DFT results

At the PET-MAD-S 1.6 (machine-learned potential) level, Ge1 N4 Si1 Zn2 [Pc] shows a shear sound speed (polycrystalline) of 4.505 km s⁻¹ and a Debye temperature from elastic wave velocities of 674.1 K.
According to PBEsol, Pb6Bi3IBr2 [C2/m] has a frequency of the lowest Γ-point optical mode (negative values denote imaginary frequencies) of 17.79 cm-1.
According to HSE06, MnGa2Se4 (manganese gallium selenide) [I-4] (ε_biax = -2.4% in the (001) plane) has a highest spin moment of any atom of 4.531 μB, an E_strained − E_unstrained of 4.224 meV per atom and an average of the two in-plane principal stresses (tension taken as positive) of -1.140 GPa. Experiment gives unstrained MnGa2Se4 (I-4) an ordered moment of 4.8 μB (for Mn, neutron powder diffraction at 4.2 and 3 K).
According to r2SCAN, Sn3Si7 [I-4m2] has a lattice parameter along the a axis of 4.060 Å, a c-axis lattice parameter of 29.15 Å, a theoretical density of 3.821 g/cc, a nearest-neighbor distance averaged over all atoms of 2.471 Å, a d_min(Sn–first shell) of 2.561 Å and a maximum first-shell bond length around tin of 2.740 Å.
According to r2SCAN, Cd1 S4 Se1 Zn4 [R3m] (remark: without LO-TO splitting) has a highest optical phonon frequency at Γ of 336 cm-1.
At the PET-OMAD-S (machine-learned potential) level, Br1 Cl3 Cs1 Mg1 Rb1 [I4mm] (ε_biax = +2% in the (001) plane) shows a frequency of the lowest Γ-point optical mode (negative values denote imaginary frequencies) of 44.91 cm-1.
At the r2SCAN+SOC level, AlCdPt2In2 [P-4m2] shows a volume of 20.6 Å^3/atom.
According to MACE-MPA-0 (machine-learned potential), B1 Ca1 Pt3 [P-6m2] has a Voigt–Reuss–Hill shear modulus of 44.58 GPa, a VRH Young's modulus of 120.8 GPa, an elastic tensor component C11 of 273.9 GPa, an elastic tensor component C12 of 111.3 GPa, an elastic tensor component C13 of 93.00 GPa and an elastic tensor component C33 of 159.0 GPa.
According to HSE06, NiAs-type PtSn has an electronic density of states near the Fermi level (within about 0.2 eV) of 0.300 states/eV per atom and an average Fermi velocity of 12.66 10⁵ m/s.
At the HSE06 level, Ga1 O2 Sn1 [R-3m] (remark: doubtful: it includes the strain energy of another functional's geometry) shows a ΔEf of -1.38 eV/atom.
According to PBEsol, KNaRbIrH6 [F-43m] has an electron effective mass of 0.44 m_0.
According to PBEsol, N1 Nb1 V1 [P4/nmm] has a volume of 11.4 Å^3/atom.
At the HISS level, TlGa2Al3As6 [P3m1] shows a calculated minimum vertical band gap of 1.172 eV and a hole effective mass mh* harmonically averaged over directions of 0.229 m_0.
At the PBEsol level, Al2 Ca3 Te6 [R3] (ε_biax = -3% in the (0001) plane) shows an ε∞ (isotropic average) of 7.331 and a long-wavelength index of refraction (isotropic average) of 2.708.
According to r2SCAN, C4 Si3 Ti1 [R3m] (pressure: 8 GPa) has a (V − V0)/V0 of -3.527 %.
According to r2SCAN, Al6 As2 P1 Sb3 [P3m1] has a hole effective mass mh* harmonically averaged over directions of 0.278 m_0.